{"formula": "Ba2YTaO6", "sg": "P4/mmm", "case": "-1% uniaxial strain along [110]", "xc": "DFT-PBE", "computed band gap Eg [eV]": 2.5, "expt.": "unstrained Ba2YTaO6 (Fm-3m): band gap 4.6 eV (powder, diffuse reflectance)"}